Formula, Space group, Case, expt., Theory, Remark, Result
NaBiS2, R-3m, "-1.5% biaxial strain in the (0001) plane, other dimensions held", -, GGA-PBE, -, frequency of the lowest Γ-point optical mode (negative values denote imaginary frequencies) 89.99 cm^-1
Pb₂SiC₂, R3m, -, -, revPBE, doubtful: it includes the strain energy of another functional's geometry, E_form 1.35 eV per atom
tetragonal HfO₂, -, "ε_[100] = +0.8%, uniaxial", unstrained HfO2 (P21/c): volume = 11.53 Å³/atom (diffraction), MACE-MPA-0 (machine-learned potential), -, cell volume per atom 11.3 A^3/atom
Cs2LiSbI6, Fm-3m, -, -, GGA-PBEsol, -, CBM effective mass 0.33 m_e
PdNiAgIn₂ intermetallic, P3m1, biaxially strained by +0.75% in the (0001) plane, -, GGA-PBEsol, -, lattice parameter a 4.386 Å; lattice constant c 5.370 Å; density 9.331 g/cc; mean NN distance 2.625 Å; shortest bond length from Pd to its first coordination sphere 2.671 Å; maximum first-shell Pd–neighbour separation r_max 2.908 Å
In₂Ga₃AsN₄, P1, -, -, HSE06@PBE, -, calculated energy gap 1.12 eV
RbBaNiO3, Cmce, -, -, r2SCAN meta-GGA, -, magnetic moment 0.00 Bohr magnetons per atom
ordered Si₀.₅Ge₀.₁₂₅Sn₀.₃₇₅, R3m, "(0001)-plane biaxial strain: +1.6%, cell clamped out of plane", -, GGA-PBE, -, calculated energy gap 0.00 eV
vacancy-ordered double perovskite Cs₂TeI₆, -, [110]–[001] shear strain: +1.2%, -, GGA-PBEsol, -, "frequency of the lowest Γ-point optical mode (negative values denote imaginary frequencies) 10.85 cm^-1; relative permittivity ε_r (electronic contribution, averaged over directions) 5.941; orientationally averaged refractive index in the long-wavelength limit 2.437"
SnBiSbTe4, -, sheet, -, GGA-PBEsol, -, calculated energy gap 0.63 eV
ordered Ga₀.₅Al₁.₅O₃, R3, biaxially strained by +0.8% in the (0001) plane, -, GGA-PBE, -, out-of-plane strain ε_⊥ for the (0001) orientation -0.419 %
MoSTe, R3m, at 1 GPa, -, PBE+D3(BJ), -, ΔV/V_0 -1.732 %